Within DFT-PBE, rhombohedral aluminum monophosphide (AlP) (space group R-3m) is found to have a Hill-averaged shear modulus GH of 43.45 GPa, a VRH Young's modulus of 109.0 GPa, an elastic stiffness coefficient c11 of 136.9 GPa, an elastic stiffness coefficient c12 of 44.23 GPa and an elastic stiffness coefficient c13 of 33.09 GPa. cubic perovskite NbSrO3 (space group Pm-3m) was studied in MACE-MPA-0 (machine-learned potential), where its Hill-averaged shear modulus GH equals 75.71 GPa, its VRH Young's modulus equals 198.1 GPa, its elastic stiffness coefficient c11 equals 337.6 GPa, its elastic stiffness coefficient c12 equals 89.80 GPa, its elastic stiffness coefficient c44 equals 53.83 GPa and its Poisson's ratio from the Hill-averaged bulk and shear moduli equals 0.308. Within DFT (LDA), GeH (space group P-3m1) is found to have a Hill-averaged shear modulus GH of 22.12 GPa, a VRH Young's modulus of 52.53 GPa, an elastic stiffness coefficient c11 of 113.6 GPa, an elastic stiffness coefficient c12 of 32.00 GPa and an elastic stiffness coefficient c13 of 9.68 GPa. Within Stillinger-Weber (force field), Cd3S2Se (space group I-4m2) is found to have a Hill-averaged shear modulus GH of 37.69 GPa, a VRH Young's modulus of 93.06 GPa, an elastic stiffness coefficient c11 of 111.2 GPa, an elastic stiffness coefficient c12 of 26.46 GPa, an elastic stiffness coefficient c13 of 37.52 GPa and an elastic stiffness coefficient c33 of 100.4 GPa. wurtzite SiGe (space group P63mc) was studied in Tersoff (force field), where its Hill-averaged shear modulus GH equals 56.95 GPa, its VRH Young's modulus equals 140.1 GPa, its relative energy vs. the Pmm2 polymorph equals 1.24 meV per atom, its Poisson's ratio from the Hill-averaged bulk and shear moduli equals 0.230, its empirically predicted hardness HV equals 8.599 GPa and its longitudinal sound velocity vl (polycrystalline) equals 6.425 km s⁻¹. Within PET-OMat-S (machine-learned potential), trigonal indium gallium antimonide (InGaSb2) (space group P3m1) is found to have a Hill-averaged shear modulus GH of 20.90 GPa, a VRH Young's modulus of 53.17 GPa, an elastic stiffness coefficient c11 of 68.31 GPa, an elastic stiffness coefficient c12 of 27.70 GPa, an elastic stiffness coefficient c13 of 19.07 GPa and an elastic stiffness coefficient c33 of 81.37 GPa. Within PET-OMat-S (machine-learned potential), orthorhombic indium gallium antimonide (InGa2Sb3) (space group Imm2) is found to have a Hill-averaged shear modulus GH of 23.51 GPa, a VRH Young's modulus of 59.31 GPa, a Poisson's ratio from the Hill-averaged bulk and shear moduli of 0.261, an empirically predicted hardness HV of 3.550 GPa, a longitudinal sound velocity vl (polycrystalline) of 3.689 km s⁻¹ and a transverse acoustic velocity vT in polycrystalline form of 2.097 km s⁻¹. Within EAM (force field), tetragonal intermetallic Ta2PtCu (space group P4/mmm) (remark: doubtful: it relaxed to a cell whose proportions differ from the given one's by over 8%) is found to have a Hill-averaged shear modulus GH of 38.46 GPa, a VRH Young's modulus of 107.2 GPa, an elastic stiffness coefficient c11 of 191.4 GPa, an elastic stiffness coefficient c12 of 173.4 GPa, an elastic stiffness coefficient c13 of 150.1 GPa and an elastic stiffness coefficient c33 of 184.6 GPa. Within MACE-MPA-0 (machine-learned potential), monoclinic aluminum scandium oxide (AlScO3) (space group C2/m) is found to have a Hill-averaged shear modulus GH of 80.97 GPa and a VRH Young's modulus of 207.9 GPa. When AlScO3 (perovskite, Pnma) is measured, the shear modulus is 140 GPa (isotropic aggregate value). Within PET-OMat-S+D3(BJ) (machine-learned potential), NbTi2VO8 (space group Cm) is found to have a Hill-averaged shear modulus GH of 57.21 GPa, a VRH Young's modulus of 154.3 GPa, a Poisson's ratio from the Hill-averaged bulk and shear moduli of 0.349, a longitudinal sound velocity vl (polycrystalline) of 7.832 km s⁻¹, a transverse acoustic velocity vT in polycrystalline form of 3.775 km s⁻¹ and a θD from the mean sound velocity of 541.9 K. Within PET-OMAD-S (machine-learned potential), tetragonal intermetallic BaAl2 (space group P4/nmm) is found to have a Hill-averaged shear modulus GH of 22.45 GPa, a VRH Young's modulus of 54.81 GPa, an elastic stiffness coefficient c11 of 71.06 GPa, an elastic stiffness coefficient c12 of 10.74 GPa, an elastic stiffness coefficient c13 of 21.86 GPa and an elastic stiffness coefficient c33 of 45.54 GPa. Within PET-OMAD-S (machine-learned potential), cubic hafnium(III) nitride (HfN) (space group Fm-3m) (at the lattice parameters of InN) is found to have a Hill-averaged shear modulus GH of 118.3 GPa, a VRH Young's modulus of 286.4 GPa, an elastic stiffness coefficient c11 of 349.1 GPa, an elastic stiffness coefficient c12 of 72.78 GPa, an elastic stiffness coefficient c44 of 106.6 GPa and a Poisson's ratio from the Hill-averaged bulk and shear moduli of 0.211. Experimentally, unstrained HfN (Fm-3m) has a shear modulus of 141 GPa (isotropic average), a Young's modulus of 420 GPa (ceramic, 298 K, stoichiometric, porosity unknown), a C11 of 679 GPa (295 K, neutron scattering) and a C12 of 119 GPa (295 K, neutron scattering). Experimentally, unstrained HfN (cubic, Fm-3m) has a Poisson's ratio of 0.25. Experimentally, unstrained HfN (rock salt, Fm-3m) has a C44 of 150 GPa.